1. B2 ScAl in Pm-3m, #221: B3LYP unit-cell parameter a 3.382 Å; vs expt.: a = 3.45 Å (CsCl type, 298 K)
2. tetragonal Rh-V-Sn compound Rh2VSn in I4/mmm, #139: PBE+D3 unit-cell parameter a 4.030 Å, unit cell dimension c 7.330 Å; vs expt.: a = 4.062, c = 7.291 Å (tetragonally distorted Heusler)
3. chalcopyrite CdGeP2 in I-42d, #122: vdW-DF2 unit-cell parameter a 5.967 Å, unit cell dimension c 11.272 Å; vs expt.: a = 5.741, c = 10.775 Å
4. NaTl-type LiIn: revPBE unit-cell parameter a 6.981 Å; vs expt.: a = 6.786 Å (NaTl type, 300 K)
5. orthorhombic calcium platinum oxide (CaPtO3) in Cmcm, #63: vdW-DF3-opt2 unit-cell parameter a 3.156 Å, b 9.853 Å, unit cell dimension c 7.362 Å; vs expt.: a = 3.126, b = 9.92, c = 7.351 Å (on the paper's own axes)
6. L21 Pd2TiIn: HSE06 hybrid DFT unit-cell parameter a 6.412 Å; vs expt.: a = 6.365 Å
7. La5Si3 in I4/mcm: BLYP unit-cell parameter a 8.151 Å, unit cell dimension c 14.381 Å; vs expt.: a = 7.976, c = 14.107 Å (diffraction)
8. K2Ce(PO4)2 in I41/amd: rVV10 unit-cell parameter a 6.913 Å, unit cell dimension c 17.856 Å; vs expt.: a = 7.032, c = 16.68 Å (diffraction)
9. Mn7SiO12 in I41/acd: rev-vdW-DF2 unit-cell parameter a 9.465 Å, unit cell dimension c 18.621 Å; vs expt.: a = 9.408 Å (braunite)
10. ErPt2 in Fd-3m: r2SCANh unit-cell parameter a 7.579 Å; vs expt.: a = 7.575 Å (diffraction)
11. C15 LaPt2 in Fd-3m, #227: BEEF-vdW unit-cell parameter a 7.916 Å; vs expt.: a = 7.774 Å (diffraction)
12. AlB2-type TiB2 in P6/mmm: optB86b-vdW unit-cell parameter a 3.027 Å, unit cell dimension c 3.215 Å; vs expt.: a = 3, c = 3.2 Å (hexagonal)
13. monoclinic Li2WO3(TeO3) in P21/c, #14: PBE+U unit-cell parameter a 5.439 Å, b 13.238 Å, unit cell dimension c 8.635 Å, crystallographic angle β 125.13 °
14. CsCl-type ScPd: HSE06 hybrid DFT unit-cell parameter a 3.301 Å; vs expt.: a = 3.283 Å (experimental lattice constant quoted from earlier work)
15. La2Ti2O7 in P21: r2SCANh unit-cell parameter a 7.766 Å, b 5.552 Å, unit cell dimension c 13.052 Å, crystallographic angle β 98.57 °; vs expt.: a = 7.81, b = 5.55, c = 13.02 Å (X-ray diffraction, on the paper's own axes)
16. monoclinic chromium fluoride (CrF2) in P21/c, #14: r2SCAN meta-GGA unit-cell parameter a 3.578 Å, b 4.662 Å, unit cell dimension c 5.510 Å, crystallographic angle β 121.78 °; vs expt.: a = 3.505 Å (diffraction cell quoted from ICSD 31827, on the paper's own axes)
17. D019 Sc3In: LAK unit-cell parameter a 6.488 Å, unit cell dimension c 5.289 Å; vs expt.: a = 6.42, c = 5.18 Å (X-ray diffraction)
18. Ba3Er2P4S16 in Pbcn: DFT (PBEsol) unit-cell parameter a 18.883 Å, b 10.169 Å, unit cell dimension c 12.469 Å; vs expt.: a = 19.078, b = 10.241, c = 12.568 Å (293 K, diffraction, on the paper's own axes)
19. monoclinic chromium sulfide (CrS) in C2/c, #15: r2SCAN meta-GGA unit-cell parameter a 3.811 Å, b 5.895 Å, unit cell dimension c 6.049 Å, crystallographic angle β 100.86 °
20. alpha-CuInSe2: LAK unit-cell parameter a 5.914 Å, unit cell dimension c 11.863 Å; vs expt.: a = 5.783, c = 11.618 Å (chalcopyrite, 300 K, X-ray diffraction)
21. orthorhombic PrScO3: HSEsol unit-cell parameter a 5.759 Å, b 7.972 Å, unit cell dimension c 5.567 Å; vs expt.: a = 5.78, b = 8.025, c = 5.608 Å (diffraction, on the paper's own axes)
22. orthorhombic CsSmGeSe4 in P212121, #19: AM05 unit-cell parameter a 6.775 Å, b 7.086 Å, unit cell dimension c 18.625 Å; vs expt.: a = 6.707, b = 7.067, c = 18.334 Å (298 K, diffraction, on the paper's own axes)
23. α-BeH2 in Ibam, #72: vdW-DF-cx unit-cell parameter a 4.055 Å, b 8.902 Å, unit cell dimension c 7.630 Å; vs expt.: a = 4.16, b = 9.082, c = 7.707 Å (diffraction, on the paper's own axes)
24. orthorhombic magnesium indium sulfide (MgIn2S4) in Imma, #74: MS2 unit-cell parameter a 7.644 Å, b 7.574 Å, unit cell dimension c 10.702 Å